Benchmark for K3Na2SnAs3 (Cmce)

Volume: calculated: r2SCAN+rVV10 29.08 Å³/atom | experiment: 29.71 Å³/atom (diffraction)